First-principles data

With DFT (LDA), we obtain for PbCo2Sc (space group Fm-3m) a formation energy of -0.20 eV/atom. Calculations on V3HfC4 (space group Pmm2) with r2SCAN+rVV10 yield a density of states within about 0.2 eV of the Fermi level of 0.502 states/eV per atom. With DFT-r2SCAN, we obtain for Cu3V (space group Fm-3m) a volume of 11.9 Å³/atom. Calculations on PbSnBa2O6 (space group C2/m) (+1% uniaxial strain along [100]) with TPSS yield a theoretical band gap of 0.49 eV. Calculations on ClF (space group P21/c) with DD-r2SCANH yield a theoretical band gap of 6.93 eV. With DFT-HSE06, we obtain for CuCd2BaO4 (space group Amm2) a theoretical band gap of 0.00 eV. Calculations on Al4GaInP2Sb4 (space group Cm) with DFT-PBEsol (remark: doubtful) yield a mean electronic relative permittivity of 12.39 and a long-wavelength refractive index (mean over directions) of 3.521. With DFT-r2SCAN, we obtain for RbMgInCl6 (space group P312) (on the lattice of RbMgBiCl6) (remark: without LO-TO splitting) a highest zone-center phonon frequency of 273 cm-1. Calculations on SnCrO2 (space group P6_3/mmc) (+1.5% biaxial strain in the (11-20) plane) with DFT-HSE06 yield a theoretical band gap of 0.00 eV. Calculations on AgCa2As (space group Fm-3m) with PET-MAD-S 1.6 (machine-learned potential) yield a longitudinal speed of sound in a polycrystal of 4.049 km/s, a transverse speed of sound in a polycrystal of 2.251 km/s and an elastic Debye temperature of 258.6 K. Calculations on InGa2Y3N6 (space group C2/m) with DFT-r2SCAN (remark: without LO-TO splitting) yield a highest zone-center phonon frequency of 669 cm-1. Calculations on ordered Zn0.5Cd0.5S0.25Te0.75 (space group C2) with Stillinger-Weber (force field) yield a volume of 28.6 Å³/atom. With DFT-HSE06, we obtain for AlGa5P2As4 (space group R3) (+1.2% uniaxial strain along [1-100]) a mean transverse strain of -0.260 %. Calculations on β-Sn with MS-B86bl yield a volume of 27.3 Å³/atom. Experiment gives Sn (I41/amd) a volume of 27.06 Å³/atom (298 K, diffraction). Calculations on α-ZnP2 (space group P43212) (+3% biaxial strain in the (001) plane) with DFT-r2SCAN yield a theoretical smallest direct gap of 1.444 eV. As measured, unstrained ZnP2 (P41212) has a smallest direct gap of 2.46 eV (optical spectra). With DFT-PBEsol, we obtain for SnMn2O4 (space group Cmmm) a net magnetic moment of 0.00 μB/atom. Measurements on SnMn2O4 (spinel, Fd-3m) find a saturation moment per atom of 0.0543 μB (magnetisation). Calculations on L12 Pt3Co (+1.2% shear strain between [110] and [001]) with DFT-HSE06 yield a net magnetic moment of 0.81 μB/atom. Experiment gives unstrained Co0.25Pt0.75 (Pm-3m) a saturation moment per atom of 0.7 μB. With DFT-PBEsol, we obtain for HfPbO3 (space group Ima2) a volume of 14.9 Å³/atom. In experiments on HfPbO3 (Pbam), the volume is 14.12 Å³/atom (diffraction). With AM05, we obtain for Ni2CaSi (space group P6_3/mmc) a volume of 16.4 Å³/atom. Measurements on it find a volume of 17.16 Å³/atom (diffraction). With DFT-PBEsol, we obtain for HfNiSi4 (space group R-3m) a shear modulus (Hill average) of 72.33 GPa, a Young's modulus (Hill average) of 185.7 GPa, an elastic constant C11 of 220.0 GPa, an elastic constant C12 of 109.9 GPa, an elastic constant C13 of 84.64 GPa and an elastic constant C33 of 293.6 GPa. Calculations on Ba6SSe3Te2 (space group C2/m) with DFT-PBEsol yield a static dielectric constant of 14.9. With DFT-r2SCAN, we obtain for Zn2AgNi2Ca (space group P-3m1) a formation energy of -0.10 eV/atom. With GFN1-xTB (tight binding), we obtain for InGaPAs (space group P3m1) (+1.6% biaxial strain in the (10-10) plane, other dimensions held) a lowest optical phonon at the zone centre (negative if imaginary) of 29.04 cm⁻¹. Calculations on HfAg2Cs2Se4 (space group C222) with DFT-r2SCAN yield a mean electron effective mass of 0.35 m_e. Calculations on CaZrHf2O7 (space group C2) (+1% biaxial strain in the (001) plane) with vdW-DF-C09 yield a theoretical band gap of 4.50 eV. With DFT-r2SCAN, we obtain for ordered Cd0.125Zn0.875S0.5Se0.5 (space group P3m1) (remark: without LO-TO splitting) a highest zone-center phonon frequency of 333 cm-1. Calculations on BaCaSeS (space group P1) with N12-SX yield a theoretical band gap of 2.92 eV. With SevenNet-0 (machine-learned potential), we obtain for AgGdO2 (space group R-3m) (remark: without LO-TO splitting) a highest zone-center phonon frequency of 598 cm-1. With TPSSh, we obtain for SiO2 (space group P6_322) (+3.38% shear strain between [11-20] and [1-100]) a theoretical smallest direct gap of 6.875 eV, an energy relative to the unstrained cell of 1.914 meV/atom and a shear stress of 1.296 GPa. Experimentally, unstrained SiO2 (P42/mnm) has an optical gap of 8.75 eV (single crystal, 290 K, optical absorption threshold). Calculations on TlBr2I (space group P6_3/mmc) with DFT (LDA) yield an elastic constant C44 of -1.37 GPa. Calculations on CuCsC2 (space group P4_2/mmc) with mTASK yield a theoretical band gap of 2.86 eV. With MACE-MPA-0 (machine-learned potential), we obtain for TiSc4O8 (space group C2/m) a bulk modulus of 114 GPa.